When Sn3Zr2TiO9 [Amm2] is calculated with PBE0, the calculated band gap is 3.81 eV.
We ran SCAN on trigonal AlIn2Sb3 [P-3m1, trigonal] and found that its calculated band gap is 0.00 eV.
We ran PBEsol on orthorhombic Ti2SnPb3O9 [Cmmm, orthorhombic] and found that its calculated band gap is 2.32 eV.
We ran PBE on CaCdZnTe3 [P3m1] and found that its calculated band gap is 0.82 eV.
We ran HSE06@PBE on hexagonal GeC [P6_3/mmc, hexagonal] and found that its calculated band gap is 0.96 eV.
As measured, AlGaO3 (alloy, R-3c) has a band gap of 6.45 eV (film, XPS energy-loss onset). We ran HSE06@PBE on monoclinic AlGaO3 [Cm, monoclinic] (+1.5% isotropic strain within the (001) plane) and found that its calculated band gap is 4.81 eV.
We ran PBE on trigonal Mo2WS6 [P3m1, trigonal] and found that its calculated band gap is 0.92 eV.
We ran r2SCAN on monoclinic RbOH [P2_1/m, monoclinic] (+1.6% isotropic strain within the (001) plane) and found that its calculated band gap is 3.58 eV.